DFT results

Task: estimate the r2SCAN result for NaLa2Th3 (space group P-3m1) (temperature: 500, phases: crystal).
Answer: volume of the crystal at 500 K from ab initio molecular dynamics 35.27 A^3/atom

Q: What does a hybrid's calculation of manganese's light (HSE06 ΔSCF on r²SCAN+U's structure, scaled to measurement) give for CaGeO₃ perovskite (space group Pnma) (ion: Mn2+, site: Ca)?
A: The luminescence energy of divalent manganese is 2.15 eV.

Q: What does r²SCAN+rVV10 give for BiScS₃ (space group Pnma)?
A: The magnetic moment is 0.00 μB/atom.

Task: estimate the r2SCAN result for a neutral Sr vacancy in SrCe2O4 (space group I-42d).
Answer: change in net spin moment caused by a single vacancy -2 μ_B

Task: estimate the r²SCAN+rVV10 result for Mg18GeSe13S6 (space group R-3).
Answer: E_f -1.45 eV atom⁻¹

Q: What does r2SCAN give for KB21H18 (space group P63/m)?
A: The E_f is -0.20 eV atom⁻¹.

Task: estimate the r2SCAN result for a (0 1 0) slab of Ti₃Ru₆AlSi₂ (space group Immm).
Answer: E_vac − EF 4.45 eV

Q: What does PBEsol give for Y₂Zn (space group Pnma) (compare: mixture)?
A: The V0 (PBEsol) is 24.77 A^3/atom and the PBEsol formation enthalpy ΔHf at 0 K is -0.253 eV atom⁻¹.

Task: estimate the r2SCAN result for YNi (space group Cmcm) (elements: metals) (remark: another defect is cheaper).
Answer: lowest energy change on exchanging the positions of two dissimilar atoms 4.29 eV

Task: estimate the r2SCAN result for a neutral O vacancy in TiIrO4 (space group Pc).
Answer: change in net spin moment caused by a single vacancy 1.04 μ_B

Q: What does r²SCAN+rVV10 give for La2YMgSiN5 (space group P-1)?
A: The bulk elastic modulus is 140 GPa.

Task: estimate the r2SCAN result for LiZr2Zn3 (space group R-3m).
Answer: magnetic moment 0.39 μB/atom

Q: What does r2SCAN give for the V_{Zn}⁰ defect in Sr₂Ag₅Zn₅ (space group Pmmm)?
A: The change in net spin moment caused by a single vacancy is 0.00 μ_B.

Task: estimate the HSE06 result for CuBe₂AlTe₃Se (space group P1).
Answer: E_f -0.57 eV atom⁻¹

Q: What does r2SCAN give for RuSi₂O₆ (space group P4₂/mnm)?
A: The bulk elastic modulus is 296 GPa.

Q: What does r2SCAN give for a (1 1 1) slab of HfZrO₄ (space group P2₁) (remark: may be polar)?
A: The γ_surf is 1.59 J/m².